First-principles data

* W2CuPt (Pmm2): SevenNet-l3i5 (machine-learned potential) E_f 0.05 eV atom⁻¹
* IrPtNi2Si4 (Pm), +2.4% biaxial strain in the (100) plane, other dimensions held: GGA-PBEsol D(E) averaged from about 0.2 eV below to about 0.2 eV above E_F 0.329 states/eV per atom, E_strain 20.06 meV atom⁻¹, mean in-plane stress σ_∥ (positive = tensile) 9.466 GPa
* zirconium nitride iodide (R-3m, no. 166), -0.5% (0001) biaxial strain: PBE+D3(BJ) calculated band gap E_g 0.66 eV
* fcc platinum: GGA-PBE elastic stiffness constant C44 65.92 GPa, Hill-averaged Poisson ratio 0.396, polycrystalline P-wave velocity 3.957 km/s, transverse acoustic velocity v_T in polycrystalline form 1.644 km/s, elastic-constant Debye temperature T_D 221.5 K; vs measured: C44 = 76.5 GPa (single crystal, 300 K), Poisson's ratio = 0.39 (298 K), longitudinal speed of sound = 4.15 km/s, transverse speed of sound = 1.67 km/s (298 K), Debye temperature = 234 K (0 K)